[EAM (force field)] Zr3TaNi2 (space group Fmm2) (remark: without LO-TO splitting): ω_max(Γ) = 275 cm-1
[DFT-r2SCAN] HgGa4P4Te (space group R3m): formation energy per atom = -0.36 eV atom⁻¹
[DFT-r2SCAN] NiCu3In2 (space group P-3m1), +1.2% biaxial strain in the (10-10) plane: c-axis lattice parameter = 5.483 Å, ρ_calc = 9.148 g/cm^3, ⟨dNN⟩ = 2.620 Å, minimum distance from In to its nearest neighbors = 2.611 Å, longest In bond length in the first coordination shell = 3.199 Å, strain along the (10-10) plane normal = -1.314 %
[DFT-PBEsol] BaAsBS4 (space group C2/m): transverse acoustic velocity vT in polycrystalline form = 1.568 km s⁻¹, ΘD (elastic) = 180.9 K
[DFT-r2SCAN] Al4PAs3 (space group R3m), +2% biaxial strain in the (0001) plane, other dimensions held: E_strain = 10.59 meV/atom, avg. in-plane stress (+ = tension) = 3.665 GPa
[DFT-HSE06] Hf2WAl3 (space group R-3m), +3% uniaxial strain along [0001]: min. optical phonon freq. at Γ (imag. as negative) = 104.2 cm-1
[DFT-r2SCAN] NbWRu6Si4 (space group I4/mmm), -1% axial strain in the [001] direction: electronic DOS in a window of about ±0.4 eV centered on the Fermi energy = 0.447 states/eV per atom, E_strain = 1.180 meV/atom, σ (uniaxial, tension positive) = -3.301 GPa
[PET-OMAD-S+D3(BJ) (machine-learned potential)] zinc blende mercury sulfide: volume = 24.6 Å³ per atom; vs experiment: volume = 25.05 Å³/atom (diffraction)
[TASK] LaAgSe2 (space group P2/m): effective mass of electrons = 0.69 m_e
[PET-OMat-S (machine-learned potential)] CdZn4Se3Te2 (space group Imm2): GH = 21.89 GPa, VRH Young's modulus = 56.87 GPa, Poisson's ratio (Hill) = 0.299, longitudinal sound speed in the polycrystalline material = 3.797 km s⁻¹, transverse acoustic velocity vT in polycrystalline form = 2.033 km s⁻¹, ΘD (elastic) = 224.9 K
[MS1] NaBe4P3 (space group R-3m): effective mass of electrons = 0.36 m_e
[r2SCAN+rVV10] tetragonal Mn3Ga, +1% axial strain in the [001] direction: calculated bandgap energy = 0.00 eV; vs experiment: unstrained Mn3Ga (tetragonal DO22, I4/mmm): band gap = 0 eV (a metal, no gap)